Computed values

formula	symmetry	case	theory	remark	result	observed
Pb₂FeTaO₆	Pmm2	-	DFT (PBE)	not the ground state	density of states N(E) averaged over approximately EF ± 0.2 eV 0.223 states/eV per atom; spin polarization near the Fermi level -54.70 %; maximum local spin moment 3.672 μ_B	Pb2FeTaO6 (alloy, R3m): ordered moment = 3.08 μB (for Fe, 10 K, neutron powder diffraction)
HfSnTe₄	-	2D form	PW91	doubtful	density of states N(E) averaged over approximately EF ± 0.2 eV 0.322 states/eV per atom	-
Fe₂Ni₂O	Cmmm	uniaxial [001] strain of -0.75%	DFT (PBE)	-	density of states N(E) averaged over approximately EF ± 0.2 eV 0.615 states/eV per atom; spin polarization near the Fermi level -58.94 %; maximum local spin moment 2.917 μ_B	-
CoCu	Cmmm	at 10 gigapascals	vdW-DF-cx	-	density of states N(E) averaged over approximately EF ± 0.2 eV 1.014 states/eV per atom; avg. Fermi velocity vF 3.137 10⁵ m/s; spin polarization near the Fermi level -65.80 %; maximum local spin moment 1.535 μ_B	-
AuGa₃	P6₃/mmc	-	DFT (PBEsol)	doubtful	density of states N(E) averaged over approximately EF ± 0.2 eV 0.334 states/eV per atom	-
Ti₃Co₃Si₂Ge	P6̄	-	DFT (PBE)	-	density of states N(E) averaged over approximately EF ± 0.2 eV 0.792 states/eV per atom; spin polarization near the Fermi level 3.43 %; maximum local spin moment 0.108 μ_B	-
SnZr2CGe2	I-4m2	-4.5% biaxial strain in the (001) plane	DFT (PBE)	-	density of states N(E) averaged over approximately EF ± 0.2 eV 0.505 states/eV per atom; mean biaxial stress (tension positive) -2.275 GPa	-
RuCoAl₂	P4/mmm	under biaxial strain of -1.6% in the (001) plane	DFT (r2SCAN)	-	density of states N(E) averaged over approximately EF ± 0.2 eV 0.429 states/eV per atom; avg. Fermi velocity vF 4.970 10⁵ m/s; strain energy 7.760 meV per atom; mean biaxial stress (tension positive) -6.080 GPa	-
TlNdTe2	R-3m	on the lattice of CsNdTe2	WC	-	density of states N(E) averaged over approximately EF ± 0.2 eV 4.072 states/eV per atom; avg. Fermi velocity vF 0.285 10⁵ m/s; spin polarization near the Fermi level 99.60 %; maximum local spin moment 3.241 μ_B	-
Fe₂CoPdNi₄	C2/m	uniaxial [010] strain of +1.5%	LAK	-	density of states N(E) averaged over approximately EF ± 0.2 eV 0.394 states/eV per atom; spin polarization near the Fermi level -36.24 %; maximum local spin moment 3.260 μ_B	-
LaYCuS₄	I4mm	-	DFT-LDA	-	density of states N(E) averaged over approximately EF ± 0.2 eV 0.160 states/eV per atom	-
TaMo₃N₄	R3̄m	at 3 gigapascals	DFT (PBEsol)	-	density of states N(E) averaged over approximately EF ± 0.2 eV 0.651 states/eV per atom	-